NaSrBi (P-62m) / HSE06 / cell parameter a 8.393 angstrom / cell parameter along the c axis 4.952 angstrom / ρ 5.270 g/cm3 / average distance from each atom to its closest neighbor 3.312 angstrom / shortest nearest-neighbor distance 3.196 angstrom
TaW5 (No. 12) / r2SCAN / cell parameter a 10.09 angstrom / b-axis length 3.186 angstrom / cell parameter along the c axis 6.374 angstrom
Y2ScInN4 (No. 12), Mg_In, 1 out of 4 / r2SCAN / cell parameter a 21.97 angstrom / b-axis length 3.357 angstrom / cell parameter along the c axis 5.785 angstrom / doped-site bond distance d_avg, averaged over the 6 nearest neighbours 2.390 angstrom / relative change in volume per atom -0.553 %
NbCrGaC (No. 186) / r2SCAN / cell parameter a 3.028 angstrom / cell parameter along the c axis 12.84 angstrom
Mg4STe3 (Pmn21), Au substituting for Mg (site 3 of 3), 1 in 16 / HSE06 / cell parameter a 8.884 angstrom / b-axis length 7.713 angstrom / cell parameter along the c axis 7.115 angstrom / doped-site bond distance d_avg, averaged over the 4 nearest neighbours 2.701 angstrom / relative change in volume per atom -0.385 %
CdHgSSe (No. 156) / r2SCAN / cell parameter a 4.266 angstrom / cell parameter along the c axis 20.89 angstrom
TiCu2Al (Fm-3m) / r2SCAN / cell parameter a 5.984 angstrom / ρ 6.260 g/cm3 / average distance from each atom to its closest neighbor 2.591 angstrom / avg. distance from Cu to its 8 NNs 2.591 angstrom; vs experiment: a = 6.024 Å
Sc3GeS2 (No. 164) / r2SCAN / cell parameter a 3.761 angstrom / cell parameter along the c axis 9.264 angstrom / ρ 3.975 g/cm3 / average distance from each atom to its closest neighbor 2.648 angstrom / avg. distance from Ge to its 6 NNs 2.665 angstrom
InGaSe2 (No. 51), Pb_In, 1 out of 8 / r2SCAN+D3(BJ) / cell parameter a 16.68 angstrom / b-axis length 3.897 angstrom / cell parameter along the c axis 6.832 angstrom / doped-site bond distance d_avg, averaged over the 4 nearest neighbours 2.796 angstrom / relative change in volume per atom 1.234 %
rhombohedral germanium(II) telluride / r2SCAN / cell parameter a 4.187 angstrom / cell parameter along the c axis 11.11 angstrom; vs experiment: a = 4.17, c = 10.71 Å (rhombohedral)
Nb5Cu (No. 10) / r2SCAN / cell parameter a 4.525 angstrom / b-axis length 3.378 angstrom / cell parameter along the c axis 7.052 angstrom / ρ 8.588 g/cm3 / average distance from each atom to its closest neighbor 2.761 angstrom / avg. distance from Cu to its 8 NNs 2.803 angstrom
ScInN2 (No. 115) / r2SCAN / cell parameter a 3.509 angstrom / cell parameter along the c axis 4.871 angstrom
cubic thallium manganese trichloride / HSE06 / cell parameter a 5.052 angstrom; vs experiment: a = 5.004 Å (G0, cubic perovskite, 300 K)
Ga2SeS (No. 160) / r2SCAN+D3(BJ) / cell parameter a 3.667 angstrom / cell parameter along the c axis 23.63 angstrom / ρ 4.534 g/cm3 / average distance from each atom to its closest neighbor 2.392 angstrom / average spacing between adjacent layers 7.878 angstrom
hexagonal LaH3O3 / r2SCAN / cell parameter a 6.552 angstrom / cell parameter along the c axis 3.840 angstrom; vs experiment: a = 6.52, c = 3.86 Å (hexagonal)
In4Ga2AsSb5 (No. 156), Pb_In (site 2 of 4), 1 out of 12 / r2SCAN / cell parameter a 4.491 angstrom / cell parameter along the c axis 22.20 angstrom / doped-site bond distance d_avg, averaged over the 4 nearest neighbours 2.921 angstrom / relative change in volume per atom 0.950 %